Rb3SiTe3 (C2/m) / PBEsol (remark: without LO-TO splitting) / highest zone-center phonon frequency: 426 cm⁻¹
LaVGeN (P4/nmm) / PET-OMat-S (machine-learned potential) (remark: without LO-TO splitting) / highest zone-center phonon frequency: 601 cm⁻¹
C2N2O6S2 (C2/c), at p = 4.5 GPa / r2SCAN+D3(BJ) (remark: without LO-TO splitting) / highest zone-center phonon frequency: 1737 cm⁻¹
Mg2Ge2BiSb3 (C2) / PET-MAD-S 1.6 (machine-learned potential) (remark: without LO-TO splitting) / highest zone-center phonon frequency: 262 cm⁻¹
Sc5Ag4Si (P4/mmm) / PBEsol (remark: without LO-TO splitting) / highest zone-center phonon frequency: 273 cm⁻¹
In5C3N (P6_3mc) / PET-MAD-S 1.6+D3(BJ) (machine-learned potential) (remark: without LO-TO splitting) / highest zone-center phonon frequency: 610 cm⁻¹
FeCo7 (Cmmm) / PET-OMat-S (machine-learned potential) (remark: without LO-TO splitting) / highest zone-center phonon frequency: 262 cm⁻¹
MoP (P63/mmc), +1% biaxial strain in the (0001) plane / PBEsol (remark: without LO-TO splitting) / highest zone-center phonon frequency: 458 cm⁻¹ [experiment: unstrained MoP (P-6m2): highest zone-centre phonon 409 cm⁻¹ (single crystal, Raman at room temperature)]
Fe7Co3PdNi3 (P4mm) / PET-OMat-S (machine-learned potential) (remark: without LO-TO splitting) / highest zone-center phonon frequency: 273 cm⁻¹
Hg2PbS3 (P-3m1) / MACE-MPA-0 (machine-learned potential) (remark: without LO-TO splitting) / highest zone-center phonon frequency: 221 cm⁻¹
LaPtAlO6 (P312) / MACE-MPA-0 (machine-learned potential) (remark: without LO-TO splitting) / highest zone-center phonon frequency: 618 cm⁻¹
Ba2ScNbO6 (Amm2) / PBEsol (remark: without LO-TO splitting) / highest zone-center phonon frequency: 735 cm⁻¹
Hf2NbVO8F2 (Cm) / PET-OMAD-S (machine-learned potential) (remark: without LO-TO splitting) / highest zone-center phonon frequency: 987 cm⁻¹
Fe2IrB3 (R32) / HSE06 (remark: without LO-TO splitting) / highest zone-center phonon frequency: 685 cm⁻¹
CsClF2 (P6_3/mmc) / PET-MAD-S 1.6 (machine-learned potential) (remark: without LO-TO splitting) / highest zone-center phonon frequency: 508 cm⁻¹
NaBiHf2O6 (C2/m) / PBEsol (remark: without LO-TO splitting) / highest zone-center phonon frequency: 759 cm⁻¹